First-principles data

Hf₂VTiO₈ (space group No. 21) / r²SCAN / largest single-site spin moment (m_max): 0.830 μ_B
Na₂CdVF₇ (space group No. 74) / r²SCAN / largest single-site spin moment (m_max): 1.850 μ_B
NaFeO₂ (space group No. 12) / TPSS / largest single-site spin moment (m_max): 3.820 μ_B; vs measured: NaFeO2 (β, Pna21): ordered moment = 4.2 μB (for Fe, 290 K)
BaMnF₄ (space group No. 36), using the BaCuF₄ cell parameters / optB88-vdW / largest single-site spin moment (m_max): 4.569 μ_B; vs measured: unstrained BaMnF4 (Cmc21): ordered moment = 4.8 μB (for Mn, neutron diffraction)
GdB₂C₂ (space group No. 127) / PBE+U / largest single-site spin moment (m_max): 6.910 μ_B
MnI₂ (space group No. 12) / GGA-PBE / largest single-site spin moment (m_max): 4.247 μ_B; vs measured: MnI2 (CdI2 type, P-3m1): ordered moment = 4.6 μB (for Mn, helimagnetic phase)
Co₃Sn₂S₂ (space group No. 166), (0001)-plane biaxial strain: -0.5% / HSE / largest single-site spin moment (m_max): 0.512 μ_B; vs measured: unstrained Co3Sn2S2 (rhombohedral shandite, R-3m): ordered moment = 0.3 μB (for Co, earlier transport measurements as cited)
HgCoV₃O₁₀ (space group No. 12) / PBE+U / largest single-site spin moment (m_max): 3.010 μ_B
double perovskite Sr₂NiMoO₆ (space group No. 87), +3% strain along [100], no Poisson relaxation / GGA-PBEsol / largest single-site spin moment (m_max): 1.552 μ_B; vs measured: unstrained Sr2NiMoO6 (I4/m): ordered moment = 1.92 μB (for Ni, 2 K, neutron powder diffraction)
MnBi₂Te₄ (space group No. 166) / vdW-DF2 / largest single-site spin moment (m_max): 4.571 μ_B; vs measured: ordered moment = 4.04 μB (for Mn, 10 K, neutron powder diffraction)
Cs₃FeF₆ (space group No. 225) / GGA-PBE / largest single-site spin moment (m_max): 3.929 μ_B
KNaCoF₅ (space group No. 12) / PBE+U / largest single-site spin moment (m_max): 3.240 μ_B
cubic double perovskite Ba₂CaOsO₆ / HSEsol / largest single-site spin moment (m_max): 1.471 μ_B
Ni₃Ga₉Si (space group No. 194) / GGA-PBE / largest single-site spin moment (m_max): 0.000 μ_B
Co₃TeO₆ (space group No. 148) / GGA-PBEsol / largest single-site spin moment (m_max): 2.545 μ_B; vs measured: Co3TeO6 (R3): ordered moment = 2.87 μB (for Co, 1.5 K, neutron powder diffraction)
MnSbO3 (space group R3m), -3% biaxial strain in the (0001) plane, other dimensions held / RPBE / largest single-site spin moment (m_max): 3.652 μ_B